DFT results

Fe$_{3}$Mn$_{4}$Pt (I4/mmm, no. 139) was studied in DFT (LDA), where its ρ equals 11.50 g/cm3, its average nearest-neighbor distance equals 2.407 Å, its a-axis length equals 3.486 Å, its c lattice constant equals 13.85 Å and its average distance from the Mn site to its 13 nearest neighbors equals 2.522 Å.
ScNbCo$_{2}$Bi$_{2}$ (R3m, no. 160) was studied in DFT (LDA), where its ρ equals 10.29 g/cm3, its average nearest-neighbor distance equals 2.544 Å, its a-axis length equals 4.258 Å, its c lattice constant equals 20.76 Å and its average distance from the Bi site to the atoms in its nearest-neighbour shell equals 2.785 Å.
Within DFT-PBE, TiPt2Al3 (P-3m1) is found to have a ρ of 9.101 g/cm3, an average nearest-neighbor distance of 2.683 Å, an a-axis length of 2.924 Å, a c lattice constant of 12.79 Å and an average distance from the Pt site to its 12 nearest neighbors of 2.788 Å.
Within DFT (LDA), ordered Hf$_{0.25}$Zr$_{0.75}$Se$_{2}$ (P$\bar{4}$m2, no. 115) is found to have a ρ of 6.626 g/cm3, an average nearest-neighbor distance of 2.648 Å, an a-axis length of 4.548 Å, a c lattice constant of 13.13 Å and an average distance from the Se site to the atoms in its nearest-neighbour shell of 3.061 Å.
Ba$_{2}$ZrFeO$_{6}$ (Fm$\bar{3}$m, no. 225) was studied in DFT-PBE, where its ρ equals 6.250 g/cm3.
Within DFT-PBE, AuGa$_{2}$AlP$_{4}$ (Pm, no. 6) is found to have a ρ of 4.803 g/cm3, an average nearest-neighbor distance of 2.376 Å, an a-axis length of 6.536 Å, a b-axis lattice constant of 3.852 Å, a c lattice constant of 6.690 Å and a ∠(a, c) of the conventional cell of 90.25 degrees.
Within DFT (LDA), K$_{3}$Sb (P6$_{3}$/mmc, no. 194) is found to have a ρ of 2.529 g/cm3, an average nearest-neighbor distance of 3.439 Å, an a-axis length of 5.893 Å, a c lattice constant of 10.44 Å and an average distance from the Sb site to its 5 nearest neighbors of 3.432 Å. Experimentally, it has a density of 2.35 g/cm³ (hexagonal, calculated density) and a = 6.037 Å.
Within PBE+D3(BJ), NaAuClI (Pmm2, no. 25) is found to have a ρ of 5.983 g/cm3, an average nearest-neighbor distance of 2.655 Å, an a-axis length of 4.539 Å, a b-axis lattice constant of 5.052 Å, a c lattice constant of 4.627 Å and an average distance from the Na site to its 8 nearest neighbors of 3.160 Å.
ordered In$_{1.5}$Al$_{0.5}$O$_{3}$ (R3, no. 146) was studied in DFT-PBE, where its ρ equals 6.524 g/cm3, its average nearest-neighbor distance equals 2.015 Å, its a-axis length equals 5.381 Å, its c lattice constant equals 14.23 Å and its average distance from the In site to its 6 nearest neighbors equals 2.213 Å.
CaAl2HfO6 (Imm2) was studied in DFT-PBEsol, where its ρ equals 6.175 g/cm3, its average nearest-neighbor distance equals 1.936 Å, its a-axis length equals 5.212 Å, its b-axis lattice constant equals 7.406 Å, its c lattice constant equals 5.135 Å and its average distance from the Ca site to its 12 nearest neighbors equals 2.634 Å.
Ba$_{3}$Zr$_{2}$SnO$_{9}$ (P4/mmm, no. 123) was studied in DFT-PBEsol, where its ρ equals 6.573 g/cm3, its average nearest-neighbor distance equals 2.245 Å, its a-axis length equals 4.172 Å, its c lattice constant equals 12.44 Å and its average distance from the Zr site to its 6 nearest neighbors equals 2.087 Å.
Within DFT-PBE, Be$_{4}$AgZn (F$\bar{4}$3m, no. 216) is found to have a ρ of 5.542 g/cm3, an average nearest-neighbor distance of 2.357 Å, an a-axis length of 6.307 Å and an average distance from the Ag site to its 16 nearest neighbors of 2.644 Å.
Within DFT-PBEsol, Ti$_{2}$N$_{2}$Se (Cmc2$_{1}$, no. 36) is found to have a ρ of 3.698 g/cm3, an average nearest-neighbor distance of 1.994 Å, an a-axis length of 11.62 Å, a b-axis lattice constant of 5.898 Å, a c lattice constant of 5.310 Å and an average distance from the Se site to its 2 nearest neighbors of 2.418 Å.
Within rev-vdW-DF2, Mo4S3Se3Te2 (P3m1) is found to have a ρ of 6.535 g/cm3, an average nearest-neighbor distance of 2.524 Å, an a-axis length of 3.305 Å and an average distance from the Mo site to its 6 nearest neighbors of 2.543 Å.
Within DFT-PBEsol, galena (PbS) (Fm-3m) (started as R3m) is found to have a ρ of 7.730 g/cm3, an average nearest-neighbor distance of 2.951 Å, an a-axis length of 5.902 Å and a closest interatomic contact involving lead of 2.951 Å. Measurements on it find a density of 7.6 g/cm³ (galena) and a = 5.94 Å (300 K).
Within DFT-PBEsol, W$_{3}$Zr$_{4}$MoSi$_{8}$ (Pm, no. 6) is found to have a ρ of 8.224 g/cm3, an average nearest-neighbor distance of 2.477 Å, an a-axis length of 6.667 Å, a b-axis lattice constant of 3.737 Å, a c lattice constant of 10.03 Å and a ∠(a, c) of the conventional cell of 91.33 degrees.
NiAu (P4/mmm) (spins ferromagnetic) was studied in DFT-PBE, where its ρ equals 14.78 g/cm3 and its average nearest-neighbor distance equals 2.663 Å.
TaOBr$_{3}$ (C2/m, no. 12) was studied in r²SCAN+D3(BJ), where its ρ equals 5.862 g/cm3, its average nearest-neighbor distance equals 2.340 Å, its a-axis length equals 16.26 Å, its b-axis lattice constant equals 3.710 Å, its c lattice constant equals 9.347 Å and its ∠(a, c) of the conventional cell equals 118.7 degrees.
ScBi2S4I (P4/mmm) was studied in DFT (r2SCAN), where its ρ equals 4.439 g/cm3, its average nearest-neighbor distance equals 2.776 Å, its a-axis length equals 4.701 Å, its c lattice constant equals 12.15 Å and its average distance from the Bi site to its 4 nearest neighbors equals 2.698 Å.
Within PBE+D3(BJ), InB$_{7}$P$_{8}$ (P$\bar{6}$m2, no. 187) is found to have a ρ of 2.732 g/cm3, an average nearest-neighbor distance of 1.900 Å, an a-axis length of 6.678 Å, a c lattice constant of 6.900 Å and an average distance from the In site to its 3 nearest neighbors of 2.212 Å.
Within DFT-PBEsol, Sr2Mg3As2O2 (I4/mmm) is found to have a ρ of 4.298 g/cm3, an average nearest-neighbor distance of 2.450 Å, an a-axis length of 4.166 Å, a c lattice constant of 19.15 Å and an average distance from the Sr site to its 4 nearest neighbors of 2.608 Å.
Within DFT-PBE, Zn$_{7}$Se$_{2}$Te$_{5}$ (R3m, no. 160) is found to have a ρ of 5.345 g/cm3, an average nearest-neighbor distance of 2.592 Å, an a-axis length of 4.289 Å, a c lattice constant of 73.35 Å and an average distance from the Zn site to its 4 nearest neighbors of 2.625 Å.
Pd2NiSi6 (I4/mmm) was studied in DFT-PBEsol, where its ρ equals 5.455 g/cm3, its average nearest-neighbor distance equals 2.414 Å, its a-axis length equals 3.877 Å, its c lattice constant equals 17.82 Å and its average distance from the Pd site to its 8 nearest neighbors equals 2.488 Å.
Within DFT-PBEsol, rock-salt LuS (Fm$\bar{3}$m, no. 225) ((110) biaxial strain, ε = -1%) is found to have a ρ of 9.295 g/cm3, an average nearest-neighbor distance of 2.627 Å, a shortest S nearest-neighbour distance of 2.627 Å, a longest center-to-vertex distance in the S coordination polyhedron of 2.653 Å and an out-of-plane strain normal to (110) of 0.963 %.